Computed values

formula  space group  method  result  observed
Hg₂B  P4₂/mnm  PET-MAD-S 1.6 (machine-learned potential)  shear modulus (Hill average) 22.26 GPa; Young's modulus (Hill average) 61.01 GPa  -
zinc-blende CdSe  F-43m  PBEsol  shear modulus (Hill average) 15.72 GPa; Young's modulus (Hill average) 42.90 GPa; elastic constant C11 64.69 GPa; elastic constant C12 46.79 GPa; elastic constant C44 22.92 GPa  CdSe (F-43m): Young's modulus 53 GPa (film, on GaSb (211)B substrate, nanoindentation); CdSe (P63mc): shear modulus 15.29 GPa (polycrystal, 295 K, from pulse-echo speeds of sound)
TaCu₅  P6₃22  PET-MAD-S 1.6 (machine-learned potential)  shear modulus (Hill average) 59.22 GPa; Young's modulus (Hill average) 158.3 GPa; elastic constant C11 269.3 GPa; elastic constant C12 140.9 GPa; elastic constant C13 88.52 GPa; elastic constant C33 284.1 GPa  -
alpha-MgCl2  R-3m  PBE+D3(BJ)  shear modulus (Hill average) 13.02 GPa; Young's modulus (Hill average) 32.79 GPa; elastic constant C11 72.99 GPa; elastic constant C12 18.58 GPa; elastic constant C13 7.59 GPa  -